Task: estimate the DFT (r2SCAN) result for rhombohedral Er₂Mn₃Al [R3̄m] (remark: 4f moments left out).
Answer: maximum local magnetic moment 3.80 μB, μ_0M_s 0.00 T, magnitude of the spin polarisation P at the Fermi energy 0.00 % and energy of the lowest non-ferromagnetic order relative to the ferromagnetic state -149 meV per magnetic atom

Q: What does DFT (r2SCAN) give for orthorhombic TiNi₂Si₂Bi [Pmmm]?
A: The formation energy is -0.40 eV atom⁻¹.

Task: estimate the r²SCAN+rVV10 result for CuAuGeSe3 [Cc].
Answer: theoretical density 7.00 g cm⁻³, decomposition energy ΔEd (compound minus competing phases) 48 meV per atom and crystal binding energy relative to isolated atoms 3.55 eV atom⁻¹

Q: What does DFT (r2SCAN) give for CaGa2O4 [Fd-3m]?
A: The formation energy is -2.37 eV atom⁻¹.

Task: estimate the r²SCAN+rVV10 result for orthorhombic Pb₂TiO₆ [Pbcn].
Answer: volume per atom 12.4 Å³ per atom

Q: What does r²SCAN+rVV10 give for the (100) face of monoclinic Ni₁₁IrTa₆Te₁₂ [Cm] (ISPIN = 1)?
A: The surface energy γ is 0.20 J m-2.

Task: estimate the DFT-PBEsol result for the (103) face of tetragonal Nb₂Fe [I4/mmm].
Answer: surface energy γ 2.34 J m-2

Task: estimate the DFT (r2SCAN) result for Ta3N4 [P4/mmm].
Answer: theoretical density 12.30 g cm⁻³, decomposition energy ΔEd (compound minus competing phases) 222 meV per atom, crystal binding energy relative to isolated atoms 7.23 eV atom⁻¹ and density of states at the Fermi level 0.24 per eV per atom

Q: What does PBEsol+DMFT at 600 K with a fixed double counting, paramagnetic give for orthorhombic LaFe₂SiC [Cmcm] (double counting: fixed, bands: pbesol, kelvin: 600)?
A: The band gap of the paramagnetic state from DMFT is 0.0 eV, the DMFT mass enhancement is 1.90, the DMFT electronic specific heat coefficient per formula unit is 35.0 mJ/(mol K²), the largest long-lived local moment of the paramagnet along a single axis from dynamical mean-field theory is 0.77 μB and the largest single-axis instantaneous local moment from dynamical mean-field theory is 1.94 μB.

Task: estimate the r²SCAN+U+rVV10 result for trigonal MoSeF₇ [P3m1].
Answer: maximum local magnetic moment 1.68 μB, μ_0M_s 0.00 T and energy of the lowest non-ferromagnetic order relative to the ferromagnetic state -2 meV per magnetic atom

Task: estimate the DFT (r2SCAN) result for orthorhombic BaYZrPdAu [Pmmn].
Answer: theoretical density 7.50 g cm⁻³, decomposition energy ΔEd (compound minus competing phases) 55 meV per atom, crystal binding energy relative to isolated atoms 4.51 eV atom⁻¹ and density of states at the Fermi level 0.73 per eV per atom

Q: What does r²SCAN+rVV10 give for the (210) face of pyrite-type CoTe₂?
A: The electron work function is 4.88 eV.

Q: What does r²SCAN+U give for monoclinic Mn₂WO₅ [Cc]?
A: The formation energy is -2.14 eV atom⁻¹.

Q: What does DFT (r2SCAN) give for Ti6MnAs [Pm-3]?
A: The theoretical density is 5.40 g cm⁻³, the decomposition energy ΔEd (compound minus competing phases) is 89 meV per atom, the crystal binding energy relative to isolated atoms is 4.59 eV atom⁻¹ and the density of states at the Fermi level is 1.00 per eV per atom.

Task: estimate the DFT (r2SCAN) result for triclinic Ca₂LaYMg₂Ta₂O₁₂ [P1].
Answer: volume per atom 12.1 Å³ per atom

When Ga2O3 (C2/m) is measured, the shear modulus is 79.9 GPa (single crystal, resonant ultrasound spectroscopy) and the Young's modulus is 209.3 GPa (single crystal, resonant ultrasound spectroscopy).
Q: What does DFT (r2SCAN) give for orthorhombic Ga₂O₃ [Fddd]?
A: The G-modulus is 91 GPa and the E is 230 GPa.

In the lab, Au (Fm-3m) shows a density of 19290 kg/m³ (293 K, pure) and a cohesive energy of 3.81 eV per atom (fcc).
Task: estimate the DFT (r2SCAN) result for Au [Fm-3m].
Answer: theoretical density 18.65 g cm⁻³, decomposition energy ΔEd (compound minus competing phases) 2 meV per atom, crystal binding energy relative to isolated atoms 3.42 eV atom⁻¹ and density of states at the Fermi level 0.27 per eV per atom

Task: estimate the DFT (r2SCAN) result for cubic ordered Rb₀.₈₇₅Li₀.₁₂₅Ge₀.₇₅Si₀.₂₅ [Pa3̄].
Answer: formation energy -0.27 eV atom⁻¹

Task: estimate the DFT (r2SCAN) result for the (011) surface of HfWO4 [P21/c].
Answer: electron work function 4.83 eV

Task: estimate the r²SCAN+rVV10 result for Ta3Bi5 [Cccm].
Answer: volume per atom 28.6 Å³ per atom

Task: estimate the r²SCAN+U+rVV10 result for rhombohedral MnBr₂ [R3̄].
Answer: volume per atom 27.3 Å³ per atom

Task: estimate the r²SCAN+rVV10 result for tetragonal Ca₃₈Mn₇Bi₁₅N₁₅ [P4/mmm].
Answer: volume per atom 21.8 Å³ per atom

Task: estimate the PBEsol+DMFT at 600 K with a fixed double counting result for tetragonal LiY₂CoC₂ [P4₂/mnm] (double counting: fixed, bands: pbesol, kelvin: 600).
Answer: relative DMFT spectral weight of the magnetic ions at the poorer gap edge (taken as 0 for no gap or a gap set by a wide band) 0.00 %

When VO2 (C2/m) is measured, the bulk modulus is 129.1 GPa (nanostructure, X-ray diffraction in a diamond anvil cell).
Q: What does r²SCAN+U give for M2-phase VO₂?
A: The bulk elastic modulus is 215 GPa.